First-principles data

compound; space group; system; method; remark; volume [Å³ per atom]; observed
orthorhombic intermetallic CoAu5; Cmmm, no. 65; -; PBEsol; not the ground state; 16.1; -
orthorhombic sodium indium phosphide (Na3InP2); Ibam, no. 72; -2% biaxial strain in the (001) plane; PBEsol; -; 23.9; unstrained Na3InP2 (P21/c): volume 22.15 Å³/atom (diffraction)
MoPt2-type WPt2; -; -; PET-OMat-S (machine-learned potential); -; 15.5; -
tetragonal intermetallic Ni2PdZn3; P4/mmm, no. 123; -; optPBE-vdW; -; 13.1; -
trigonal Ga2BAs3; P3m1, no. 156; -; LDA; -; 19.1; -
AgCu4In; F-43m; -; r2SCAN; -; 14.1; -
monoclinic rubidium potassium sodium bromide (RbK2NaBr4); P2/m, no. 10; -; PBEsol; -; 34.3; -
tetragonal barium hafnium nitride (BaHfN2); I-42d, no. 122; -; r2SCAN; -; 19.1; -
orthorhombic AuC2N3; Cmcm, no. 63; -2.4% biaxial strain in the (001) plane; HSE06+D3; -; 14.5; -
tetragonal thallium gallium aluminum arsenide (Tl2Ga2AlAs5); I-4m2, no. 119; -; HSE06; -; 25.7; -
tetragonal beryllium silver titanium selenide (BeAg2TiSe4); I-42m, no. 121; -; SevenNet-l3i5 (machine-learned potential); -; 24.2; -
monoclinic Mo3S4SeTe; Cm, no. 8; -; rVV10; -; 20.4; -